Task: estimate the MACE-MPA-0 (machine-learned potential) result for Sc3WHf3N8 (space group R-3m).
Answer: mean atomic volume 12 Å³ per atom

Task: estimate the r2SCAN+D3(BJ) result for C₄H₁₀F₄GeS₂ (space group P2₁/c) (6 GPa) (remark: doubtful: two programs disagree under rVV10).
Answer: average electron effective mass 1.53 mₑ

Task: estimate the TASK result for AlCo₂ (space group Fd-3m).
Answer: magnetic moment per atom 1.1 Bohr magnetons per atom

Q: What does PBEsol+DMFT give for CrAu₃ (space group Pm-3m) (ε_biax = +2% in the (001) plane)?
A: The largest local d moment surviving at long times in the paramagnet is 4.494 μB and the largest equal-time local magnetic moment of any d shell is 4.554 μB.

Q: What does r2SCAN+D3(BJ) give for ordered NbMo₀.₅W₀.₅Se₄ (space group Pm) (ε_biax = +1% in the (001) plane)?
A: The mean atomic volume is 21 Å³ per atom.

Q: What does HSE06 hybrid DFT give for Ti2Fe2Ir2SnAl (space group P-4m2)?
A: The electronic density of states near the Fermi level (within about 0.2 eV) is 0.112 states/eV per atom, the spin polarisation near the Fermi level is 96.42 % and the maximum site-projected spin moment is 1.088 μB.

Q: What does PET-MAD-S 1.6 (machine-learned potential) give for U₂Nb (space group P6/mmm)?
A: The mean atomic volume is 19 Å³ per atom.

Task: estimate the rev-vdW-DF2 result for Zr₂TiPtSe₈ (space group P2/m) (4 GPa).
Answer: theoretical energy band gap 0.0 eV

Task: estimate the DFT (PBEsol) result for Ga5Al2As5Sb2 (space group R3m) (+4.5% uniaxial strain along [0001]).
Answer: mean atomic volume 25 Å³ per atom

Task: estimate the PBEsol+DMFT result for HfMo₂CrN₄ (space group P-6m2) (14% unlike-species pairs, P-6m2 ordering).
Answer: largest local d moment surviving at long times in the paramagnet 2.039 μB and largest equal-time local magnetic moment of any d shell 2.545 μB

Task: estimate the r2SCAN meta-GGA result for Hf₃Ru (space group Pm-3n) (using the Nb₃Ru cell parameters).
Answer: theoretical energy band gap 0.0 eV

Q: What does rev-vdW-DF2 give for NiPt3O8 (space group P-3m1)?
A: The mean atomic volume is 11 Å³ per atom.

Q: What does HSE06 hybrid DFT give for HfAuB₄ (space group P6/mmm)?
A: The electronic density of states near the Fermi level (within about 0.2 eV) is 0.271 states/eV per atom.

Q: What does HSE06+BSE give for C4H5IN2O (space group P-1) (at 4 GPa)?
A: The binding energy of the lowest Q = 0 exciton is 1.147 eV and the refractive index n at 589 nm with electron-hole interaction is 2.055.

Q: What does DFT (PBEsol) give for Mo2IrNiSi2 (space group F-43m)?
A: The electronic density of states near the Fermi level (within about 0.4 eV) is 0.954 states/eV per atom.

Q: What does PET-OMAD-S (machine-learned potential) give for ordered AgAl₀.₅Ga₀.₅Se₂ (space group I-4)?
A: The C44 is 13.36 GPa, the ν (Hill average) is 0.388, the speed of sound (longitudinal, polycrystalline) is 3.769 km/s, the transverse sound velocity v_t of the polycrystalline aggregate is 1.610 km/s and the Θ_D (elastic) is 187.4 K.

Experiment gives SiO2 (P42/mnm) an optical gap of 8.75 eV (single crystal, 290 K, optical absorption threshold).
Task: estimate the DFT (PBEsol) result for fluorite-type SiO2 (space group Fm-3m).
Answer: theoretical minimum vertical band gap 1.893 eV

Q: What does DFT (PBEsol) give for Nb₄Re (space group I4/m)?
A: The electronic density of states near the Fermi level (within about 0.2 eV) is 0.792 states/eV per atom.

Task: estimate the r2SCAN meta-GGA result for ZrScTi₂Ni₈Al₄ (space group I4/mmm).
Answer: heat of formation -0.6 eV atom⁻¹

Task: estimate the r2SCAN meta-GGA result for CuSi (space group P63/mmc).
Answer: crystal density 4.536 g/cm³, average nearest-neighbor distance 2.336 angstrom, unit cell dimension a 4.072 angstrom, unit cell dimension c 4.672 angstrom and minimum nearest-neighbour distance for Cu 2.336 angstrom

Task: estimate the TM result for MnFe₃Si₄ (space group R3).
Answer: magnetic moment per atom 0.1 Bohr magnetons per atom

Q: What does DFT (PBEsol) give for GeSiC₃ (space group Imm2)?
A: The heat of formation is 0.5 eV atom⁻¹.

Q: What does r2SCAN meta-GGA give for Ag2SbGaTe4 (space group Aem2)?
A: The crystal density is 5.603 g/cm³, the average nearest-neighbor distance is 2.705 angstrom, the unit cell dimension a is 9.019 angstrom, the length of lattice vector b is 9.345 angstrom and the unit cell dimension c is 12.90 angstrom.

Q: What does DFT (PBEsol) give for LaV₂Si₂C (space group P4/mmm)?
A: The heat of formation is -0.7 eV atom⁻¹.

Task: estimate the DFT (PBEsol) result for Mn₂Ir₅Rh₅ (space group Pmmm).
Answer: magnetic moment per atom 0.3 Bohr magnetons per atom

Q: What does DFT (PBEsol) give for Al2Ti2O7 (space group C2/m)?
A: The average electron effective mass is 1.59 mₑ.

Task: estimate the SCAN result for In₅AlP₅As (space group P3m1).
Answer: theoretical minimum vertical band gap 0.867 eV

Q: What does TPSS give for Ba₃SrTa₂O₉ (space group P-3m1) (remark: doubtful: it includes the strain energy of another functional's geometry)?
A: The heat of formation is -3.0 eV atom⁻¹.

Task: estimate the DFT (PBEsol) result for CdScAu (space group P-62m).
Answer: mean atomic volume 19 Å³ per atom

Task: estimate the PET-OMat-S (machine-learned potential) result for Sc₄Ni₃In (space group R-3m).
Answer: bulk elastic modulus 94 GPa

Task: estimate the r2SCANh result for Li₂ZnBr₂I₂ (space group P1) (ε_[010] = +1%, uniaxial).
Answer: theoretical minimum vertical band gap 4.614 eV

Task: estimate the DFT (PBEsol) result for Mg2Ir2Ga3 (space group C2/m) (-1.2% biaxial strain in the (001) plane) (remark: doubtful).
Answer: strain energy per atom 2.277 meV/atom